Computed values

r2SCAN+rVV10 gives ZnMnO2(OH)2 (Pm) a largest atomic moment of 2.43 μB, a magnetisation of 0.00 T and a lead of parallel spins over the best other order of -4 meV per magnetic atom. PBE gives AgPbF6 (P-1) a theoretical band gap of 0.52 eV. r2SCAN predicts that Ni4Zn (I4/m, No. 87) has a net magnetic moment of 0.43 μB per atom. r2SCAN predicts that Zr6SiSb2 (P-62m) has a formation energy of -0.81 eV per atom. r2SCAN gives LuNi (Pnma, No. 62) a density of 10.53 g/cm³, an energy above competing phases of -50 meV/atom, a cohesive energy of 4.94 eV/atom and a states at Fermi level of 0.58 per eV per atom. r2SCAN gives Ag3C6CdN6Rb (P312, No. 149) a volume of 21.0 Å³ per atom. Measurements on CuFeS2 (chalcopyrite, I-42d) find an ordered moment of 3.8 μB (for Fe). r2SCAN predicts that CuFeS2 (P41212) has a largest atomic moment of 3.34 μB, a magnetisation of 0.00 T and a lead of parallel spins over the best other order of -441 meV per magnetic atom. r2SCAN predicts that Cl4Os (P-31m, No. 162) has a volume of 26.1 Å³ per atom. r2SCAN gives CuMnO(SO4) (C2/m) a formation energy of -1.41 eV per atom. r2SCAN+rVV10 predicts that I4Li2Mg (I-42m, No. 121) has a formation energy of -1.27 eV per atom. r2SCAN+rVV10 gives SmOCl (R-3m) (remark: 4f levels left out) a theoretical least direct gap of 4.81 eV. PBEsol gives FeH3Th (Cmcm, No. 63) a volume of 10.0 Å³ per atom. As measured, AgORb (I4/mmm) has a volume of 23.74 Å³/atom (diffraction). PBE gives AgORb (I4/mmm, No. 139) a volume of 25.6 Å³ per atom. derived from the RPA on formation and cohesion (on PBEsol's orbitals) gives Ba3O9Sc4 (R-3, No. 148) a formation energy per O atom by the RPA of -6.22 eV. r2SCAN predicts that perovskite BaS3Zr has a bulk modulus of 76 GPa. In the lab, CCdFKO3 (P-6c2) shows a volume of 14.43 Å³/atom (293 K, diffraction). HSE06 gives CCdFKO3 (P-6c2, No. 188) a volume of 14.9 Å³ per atom.